Simulation summary

compound & space group & system & theory & remark & calculated band gap [eV] & experiment \\
\hline
CsCl-type RhAl & - & - & LDA & - & 0.0 & - \\
CuInSSe (11-20) surface & P3m1 & d_slab = 6.0 Å & PBE & - & 0.6 & bulk CuInSSe (alloy, I-42d): band gap 1.2 eV \\
W2MoSi6 (100) surface & C2/m & d_slab = 3.9 Å & PBE & - & 0.0 & - \\
Ga2TeSe & P3m1 & - & PBE+D3(BJ) & - & 0.3 & GaTe0.5Se0.5 (alloy, monoclinic, C2/m): band gap 1.8 eV (nanostructure, photoluminescence) \\
TiTaGeSi3 (100) surface & C2 & d_slab = 4.3 Å & RPBE & - & 0.0 & - \\
HfSnO4 & P21/m & - & PBEsol & doubtful: it relaxed to a cell whose proportions differ from the given one's by over 8% & 2.3 & - \\
SnGe2SeTe2 & P3m1 & - & HSE06@PBE & - & 0.7 & - \\
Sb4Se3Te3 & Pm & 2D form, 2-layer & HSE06@PBE & - & 0.7 & bulk Sb2Se1.5Te1.5 (alloy): optical gap 0.09 eV (optical properties) \\
ScInAl2O6 & R3 & - & HSE03 & - & 4.7 & - \\
GaAlAs2 (11-20) surface & P3m1 & d_slab = 12.0 Å & HSE06@PBE & - & 1.8 & - \\
Y2O2Se (11-20) surface & P-3m1 & d_slab = 7.7 Å & PBE0@PBE & - & 3.9 & - \\
Al2In2BP5 & Cm & - & vdW-DF-C09 & - & 0.7 & - \\
polar orthorhombic HfO2 (100) surface & Pca2_1 & d_slab = 10.4 Å & PBEsol & - & 4.1 & bulk HfO2 (phase not stated): band gap 5.8 eV (approximate) \\
WTeO6 & R-3 & - & HSEsol & - & 3.2 & - \\
wurtzite InP (10-10) surface & - & d_slab = 14.3 Å & PBE & - & 1.1 & InP (P63mc): band gap 1.42 eV (nanostructure, 300 K, photoluminescence) \\
MgPbO2 (100) surface & P4/nmm & d_slab = 4.8 Å & PBEsol+D3(BJ) & - & 0.0 & - \\